Calculated properties

* monoclinic KLuO8W2: hybrid DFT (HSE06) calculated least direct gap 5.06 eV
* FeGeIr [F-43m]: DFT-PBE volume 16.4 Å³/atom
* LiNa2Sn [F-43m]: DFT (r2SCAN) energy of formation -0.23 eV/atom
* HO2Rh [P212121]: DFT (r2SCAN) net moment 0.00 μB/atom
* EuF6GaLi [P312]: r2SCAN+rVV10 density 4.83 g/cm³, energy above competing phases 2 meV/atom, cohesive energy 4.79 eV/atom
* CdCuI3 [P-3m1]: r2SCAN+rVV10 energy of formation -0.46 eV/atom
* CaFe2LaO6 [Pmn21]: DFT (r2SCAN) energy of formation -2.53 eV/atom
* CrMg2PSe [P4/nmm]: r2SCAN+rVV10 largest atomic moment 3.11 μB, magnetisation 0.00 T, lead of parallel spins over the best other order -334 meV per magnetic atom
* AsCoO4 [P3121]: hybrid DFT (HSE06) net moment 0.22 μB/atom
* Ba2BiInSe5 [Cmc21]: r2SCAN+rVV10 volume 30.4 Å³/atom; vs experiment: volume = 30.29 Å³/atom (293 K, diffraction)
* 4H hexagonal perovskite BaO3Rh: DFT-PBE energy of formation -1.62 eV/atom
* GaMgSc [P-62m]: DFT (r2SCAN) net moment 0.00 μB/atom
* LiCd2AlS4 [I-42m]: a fit to the RPA's screening (on r2SCAN's bands) inverse range of the screening 1.23 Å⁻¹
* MoSTe [P21/m]: r2SCAN+D4 density 6.27 g/cm³, states at Fermi level 0.389 per eV per atom
* Cl8Mn3Na2 [R-3m], compare: mixture: RPBE against the same mixture energy in RPBE above the mixture of its competing phases 5 meV per atom
* ZrNi2Se [P63/mmc]: DFT-PBE energy of formation -0.51 eV/atom
* CaCu5-type Co5Gd: DFT (r2SCAN) density 9.02 g/cm³, energy above competing phases 0 meV/atom, cohesive energy 4.67 eV/atom, states at Fermi level 1.20 per eV per atom; vs experiment: density = 8.828 g/cm³ (CaCu5 type, X-ray density)
* Bi2O4Sr [C2/m]: hybrid DFT (HSE06) calculated least direct gap 3.84 eV
* GdAu2 [Imma]: DFT (r2SCAN) bulk modulus 100 GPa
* Li2Se4SrTi [Fddd]: DFT-PBE net moment 0.00 μB/atom
* CdNa2Se2 [P2/m]: r2SCAN+rVV10 energy of formation -1.07 eV/atom
* CsPbBiBr6 [P312]: r2SCAN+rVV10 density 4.52 g/cm³, energy above competing phases 54 meV/atom, cohesive energy 2.86 eV/atom
* Cd2Li5Pb2 [P-3m1]: DFT (r2SCAN) volume 19.6 Å³/atom
* CuSnTm [P63mc]: DFT-PBE volume 21.1 Å³/atom
* AuO6P2 [Pbam]: DFT (r2SCAN) volume 14.9 Å³/atom
* Au2BaGe2 [I4/mmm]: DFT-PBEsol logarithmic mean energy of the phonons that couple 5.1 meV, London penetration depth without defects 51 nm, coherence length without defects 323 nm, spread of the superconducting gap over the Fermi surface 43 %, product of λ and the phonons' mean square energy 75 meV²
* HgMo6S8 [P-1]: DFT (r2SCAN) density 5.66 g/cm³, energy above competing phases 100 meV/atom, cohesive energy 4.54 eV/atom, states at Fermi level 0.21 per eV per atom
* PrSbZr [I4/mmm]: r2SCAN+rVV10 energy of formation -0.95 eV/atom
* F2O2W [P212121]: r2SCAN+rVV10 net moment 0.00 μB/atom
* CrF5Zn [C2/c]: DFT (r2SCAN) net moment 0.00 μB/atom
* PbCN2 [Pnma]: r2SCAN+rVV10 volume 15.5 Å³/atom; vs experiment: PbCN2 (Pna21): volume = 15.75 Å³/atom (diffraction)
* β-FeHTi [Pmma]: PBEsol+DMFT at 600 K with a fixed double counting magnetic ions' share of the states at the poorer edge of the gap by DMFT, taken as 0 if there is no gap or a wide band sets it 0.0 %